tetragonal Sc$_{5}$HfMn$_{4}$ (P4/mmm) was studied in optB86b-vdW+SOC, where its total magnetic moment per atom equals 1.1 μB/atom.
Ti2MnFeIr2Al2 (P-4m2) was studied in DFT-PBEsol, where its near-Fermi-level density of states (DOS, window half-width ≈ 0.2 eV) equals 0.569 states/eV per atom, its degree of spin polarisation around E$_{F}$ equals -79.26 %, its maximum local spin moment equals 0.952 μ_B, its MCA energy (positive for easy-axis anisotropy) equals -0.031 meV per atom, its MCA energy density (+ easy axis, − easy plane) equals -0.375 MJ/m³ and its orbital magnetic moment μ$_{L}$ of the most magnetic species equals 0.066 μ_B.
orthorhombic Ti$_{2}$ZnGa$_{3}$ (Cmmm) (under uniaxial strain of -0.5% in the [100] direction) was studied in HISS, where its atomic volume equals 15 Å³ per atom.
Within r2SCAN+rVV10, CrFCl2 (Immm) (+2% biaxial strain in the (001) plane) is found to have a maximum distance from Cr to its first-shell neighbors of 1.955 Å and a relative change in the (001) interplanar spacing of -1.947 %.
Within DFT-PBEsol, HfGeO4 (P-4m2) (remark: without LO-TO splitting) is found to have a highest Γ-point phonon frequency of 734 cm^-1.
Within r2SCAN+rVV10+SOC, triclinic C$_{10}$H$_{10}$Cl$_{2}$HgN$_{6}$O$_{2}$ (P$\bar{1}$) (pressurized to 0.5 GPa) is found to have an atomic volume of 10 Å³ per atom. As measured, C10H10Cl2HgN6O2 (P-1) at ambient pressure has a volume of 11.54 Å³/atom (298 K, diffraction).
Within DFT-PBEsol, orthorhombic NbCu$_{3}$Al (Cmcm) (under uniaxial strain of -0.75% in the [001] direction) is found to have a near-Fermi-level density of states (DOS, window half-width ≈ 0.2 eV) of 0.463 states/eV per atom, a strain-induced change in total energy of 0.168 meV per atom and an axial stress under uniaxial loading (tensile positive) of -0.670 GPa.
rhombohedral LaYO$_{3}$ (R$\bar{3}$) (pressurized to 9 GPa) was studied in AM05, where its computed electronic band gap equals 4.0 eV.